DFT results

- rhombohedral Ba3O9W2 [R-3c, rhombohedral]: r2SCAN+rVV10 shear modulus 34 GPa, Young's modulus 89 GPa
- rhombohedral BaBiSbTe [R3m, rhombohedral]: r2SCAN+rVV10 volume 37.3 Å³ per atom
- orthorhombic GePtSc [Pnma, orthorhombic]: r2SCAN bulk modulus 148 GPa
- monoclinic Cs6Ga4PtS10 [C2/m, monoclinic]: HSE06 computed least direct gap 3.23 eV, computed band gap with spin-orbit coupling 3.08 eV
- monoclinic Ag2CdSSe3Sn [Cm, monoclinic], (001) face: r2SCAN+rVV10 (remark: may be polar) surface energy 0.88 J/m²
- triclinic AlBr6Y [P-1, triclinic]: an estimate of Ce³⁺'s light (r2SCAN+U ΔSCF and a learned potential's force constants, scaled to measurement) estimated energy of Ce³⁺'s 5d-4f emission 3.33 eV
- hexagonal BeTe4Zn3 [P63mc, hexagonal], P substitutional on Te (P(Te)): a hydrogen-like model (on r2SCAN+rVV10's band mass) (remark: a hydrogen-like estimate) defect's acceptor level, above the valence-band top 0.09 eV, defect's deepest level, from the nearer band edge 0.09 eV
- Sr5NiPt2Zn2 [Cmcm]: r2SCAN density 6.01 g/cm³, energy above competing phases 56 meV/atom, cohesive energy 3.28 eV/atom, states at Fermi level 0.46 per eV per atom
- orthorhombic ZnF2·H2O [Cmcm, orthorhombic], (100) face: r2SCAN surface energy 0.35 J/m²
- tetragonal Co4Mn2Sb3Ti [P42/nmc, tetragonal]: r2SCAN shear modulus 76 GPa, Young's modulus 195 GPa
- rhombohedral Al3MnScZr [R3m, rhombohedral]: r2SCAN formation energy -0.51 eV per atom
- monoclinic O4TiV [C2/m, monoclinic]: r2SCAN+U largest atomic moment 0.79 μB, lead of parallel spins over the best other order 2 meV per magnetic atom
- orthorhombic NaAlO2 (sodium aluminate) [Pnma, orthorhombic], H interstitial (H(i)): the study of a defect in HSE06 (on r2SCAN+rVV10's structures) interstitial hydrogen's donor level below the conduction-band bottom, by HSE06 1.15 eV, defect's acceptor level by HSE06, above the valence-band top 4.25 eV, defect's deepest level by HSE06, from the nearer band edge 1.15 eV
- trigonal K4Mo2O12TlV [P-3, trigonal]: r2SCAN computed band gap 2.87 eV
- Ba16Sr7CuU8O48 [P-1]: HSE06 density 6.76 g/cm³, energy above competing phases 17 meV/atom
- full-Heusler LiPd2Si, (210) face: r2SCAN surface energy 1.24 J/m²
- chalcopyrite copper gallium sulfide: r2SCAN+rVV10 volume 18.4 Å³ per atom; vs measured: volume 18.75 Å³/atom (diffraction)
- tetragonal Br2CdF2Rb2 [I4/mmm, tetragonal]: r2SCAN+rVV10 magnetic moment 0.00 μB per atom
- tetragonal AgV5 [P4/nmm, tetragonal]: r2SCAN largest atomic moment 1.74 μB, magnetisation 0.00 T, size of the spin polarisation at Fermi level 0.00 %, lead of parallel spins over the best other order -37.4 meV per magnetic atom
- MoNiB [Pnma], interstitial H: r2SCAN binding energy of one added H atom -0.95 eV, volume that one added H atom takes up 2.4 Å³, change of the cell's net moment with one H atom added 0.00 μB
- trigonal Ni2Po [P-3m1, trigonal]: r2SCAN volume 18.6 Å³ per atom
- hexagonal NaTaTe2 [P63/mmc, hexagonal]: r2SCAN formation energy -0.61 eV per atom
- Sn2TeI2 [Pnma]: G0W0 from r2SCAN (with r2SCAN's spin-orbit coupling added) computed least direct gap by G0W0 with spin-orbit coupling 1.87 eV, computed excess of the least direct gap over the band gap by G0W0 with spin-orbit coupling 0.08 eV
- ThN2 [C2/m], (201) surface: r2SCAN adsorption energy of whole H2 in r2SCAN -0.08 eV